First-principles data

When LuNiGe in Pnma is calculated with r2SCAN, the net magnetic moment is 0.0 μB per atom.
When corundum-type titanium(III) oxide in R$\bar{3}$c is calculated with PBEsol, the net magnetic moment is 0.0 μB per atom.
When AuIn$_3$P$_2$Te$_2$ in P$\bar{4}$m2 is calculated with r²SCAN+rVV10, the net magnetic moment is 0.0 μB per atom.
We ran r²SCAN+U on InV$_3$O$_8$ in P1 and found that its net magnetic moment is 0.2 μB per atom.
When SrLa$_3$Cr$_2$Ru$_2$O$_{12}$ in Pmc2$_1$ is calculated with r2SCAN, the net magnetic moment is 0.1 μB per atom.
When W$_5$Re$_2$C$_7$ in C2 is calculated with r2SCAN, the net magnetic moment is 0.0 μB per atom.
We ran HSE06 on Gd$_2$TiO$_5$ in C2/c and found that its net magnetic moment is 0.0 μB per atom.
When sodium disilicate (Na$_2$Si$_2$O$_5$) in I$\bar{4}$ is calculated with r2SCAN, the net magnetic moment is 0.0 μB per atom.
We ran r2SCAN on CaRhO$_3$ in R$\bar{3}$ (remark: the magnetic order is undecided) and found that its net magnetic moment is 0.2 μB per atom.
Experiment gives MnPtSi (Pnma) a saturation moment per atom of 1 μB (orthorhombic TiNiSi-type, in a saturating field, 2 K, pulsed-field magnetisation up to 600 kOe). We ran r2SCAN on MnPtSi in Pnma and found that its net magnetic moment is 1.2 μB per atom.
When Cd6ZnSb2Te4 in C2 is calculated with r²SCAN+rVV10, the net magnetic moment is 0.0 μB per atom.
We ran r2SCAN on Nb$_{31}$WGe$_{15}$B in Cm and found that its net magnetic moment is 0.0 μB per atom.
When KRh$_2$HgPb$_5$ in I4/mcm is calculated with r2SCAN, the net magnetic moment is 0.0 μB per atom.
We ran r2SCAN on Fe$_6$GaSb$_3$ in R3m and found that its net magnetic moment is 1.5 μB per atom.
We ran r2SCAN on Pm$_{31}$AsN$_{30}$ in R$\bar{3}$ (remark: 4f moments left out) and found that its net magnetic moment is 0.0 μB per atom.
We ran r2SCAN on In2AuPdRh in Cmmm, #65 and found that its net magnetic moment is 0.0 μB per atom.